Computed values

| Crystal | Space group | Case | Functional | Remark | Top optical phonon [cm-1] | measured |
|---|---|---|---|---|---|---|
| FeSeS | Pmn21, orthorhombic | +2.4% biaxial strain in the (100) plane | PBE | without LO-TO splitting | 363 | - |
| WSSe | R3m | at 1 GPa | PBE+D3(BJ) | without LO-TO splitting | 417 | WSSe (Janus 2H-type monolayer, P3m1): highest zone-centre phonon = 420 cm⁻¹ (monolayer, 298 K, Raman) |
| PdTe2 | P-3m1, trigonal | +2% uniaxial strain along [1-100], other dimensions held | PBEsol | without LO-TO splitting | 180 | - |
| zinc-blende Si0.5Ge0.5 | - | - | r2SCAN | without LO-TO splitting | 417 | Si0.5Ge0.5 (diamond-type random alloy, Fd-3m): highest zone-centre phonon = 490 cm⁻¹ (film, 300 K, Raman scattering) |
| ordered Ta0.5Nb0.5Ir | P4/mmm, tetragonal | +0.8% biaxial strain in the (001) plane | MACE-MPA-0 (machine-learned potential) | without LO-TO splitting | 193 | - |
| MoSnS4 | P-6m2, hexagonal | +1.5% biaxial strain in the (0001) plane | PBE+D3(BJ) | without LO-TO splitting | 411 | - |
| ordered CdS0.4Se0.2Te0.4 | R3m, rhombohedral | -0.75% uniaxial strain along [0001] | PET-MAD-S 1.6 (machine-learned potential) | without LO-TO splitting | 281 | - |
| CdHgTe2 | P-4m2 | -1% uniaxial strain along [100] | PET-MAD-S 1.6 (machine-learned potential) | without LO-TO splitting | 142 | - |
| TaLaBa2O6 | R-3, rhombohedral | - | r2SCAN | without LO-TO splitting | 785 | - |
| BN | P-6m2 | +1.5% biaxial strain in the (0001) plane | GFN1-xTB (tight binding) | without LO-TO splitting | 1168 | unstrained BN (hexagonal layered (h-BN), P63/mmc): highest zone-centre phonon = 1365 cm⁻¹ (powder, Raman spectroscopy) |
| Al2GaBN4 | Pm, monoclinic | - | PET-OMAD-S (machine-learned potential) | without LO-TO splitting | 903 | - |
| rutile-type CoF2 | - | - | LDA | without LO-TO splitting | 483 | - |
| Ba2Sn3 | Immm | - | PBE | without LO-TO splitting | 111 | - |
| CdCaAsI | Pmm2, orthorhombic | on the lattice of CaMgAsI | PBE | without LO-TO splitting | 241 | - |
| ordered In0.75Ga0.25Se | Cmmm, orthorhombic | - | PBEsol | without LO-TO splitting | 148 | - |
| Al2NP | P3m1, trigonal | at 5 GPa | PBE+D3 | without LO-TO splitting | 670 | - |
| AlTiBi2O6 | P4/mmm, tetragonal | - | PBEsol | without LO-TO splitting | 742 | - |
| BiSbSe2Te | R3m | - | PBE+D3(BJ) | without LO-TO splitting | 181 | highest zone-centre phonon = 186.6 cm⁻¹ (5 K, polarised Raman scattering) |
| Ba2AlTaO6 | P4/mmm | - | PBE | without LO-TO splitting | 675 | - |
| ordered Ge0.75Si0.25 | P-3m1, trigonal | - | PBE | without LO-TO splitting | 383 | - |
| TiSi3O8 | Cmmm, orthorhombic | - | PET-OMat-S (machine-learned potential) | without LO-TO splitting | 875 | - |
| AlC | P63/mmc, hexagonal | - | rev-vdW-DF2 | without LO-TO splitting | 655 | - |
| Ga3PSb2 | Imm2, orthorhombic | on the lattice of Ga3AsSb2 | PBE | without LO-TO splitting | 312 | - |
| RbInZr2O6 | I-42m | at 4 GPa | revPBE | without LO-TO splitting | 761 | - |